First-principles data

formula, symmetry, case, functional, remark, result, measured
FeIn2S4, P-3m1, -, Boltzmann equation in r2SCAN+rVV10, without scattering by spins, "lattice thermal conductivity anisotropy κ_max/κ_min at 300 K (dispersion-corrected r2SCAN) 6.35; worst-direction phonon thermal conductivity kph at 300 K (Boltzmann transport, r2SCAN) 0.85 W/m-K; lattice thermal conductivity (κxx + κyy + κzz)/3 at 300 K (r2SCAN, BTE) 3.86 W/m-K", "FeIn2S4 (Fd-3m): thermal conductivity 3.6 W/(m K) (polycrystal, 98% dense, 300 K, PPMS thermal transport option and laser flash)"
HfNb2Mo, Fm-3m, (111) facet, DFT-r2SCAN, -, work function 3.54 eV, -
orthorhombic SrBi2Nb2O9, -, -, r2SCAN+rVV10, -, magnetic moment 0.00 Bohr magnetons per atom, -
SbO2F, Cc, (010) surface, DFT-r2SCAN, -, surface energy 1.22 J m-2, -
TlSbF6, R-3m, -, r2SCAN+rVV10, -, bulk modulus K 27 GPa, -
CdI2-type SiS2, -, -, a thermal average over PBEsol's bands (fitted to HSE06's), -, "m*_cond (electrons, HSE06 bands) 0.390 m_0", -
Mg2Cd2TeSe3, C2, -, r2SCAN+rVV10, -, mean atomic volume 28.7 Å^3/atom, -
Li2SnSe3, C2/m, -, DFT-r2SCAN, -, ΔHf -0.93 eV atom⁻¹, -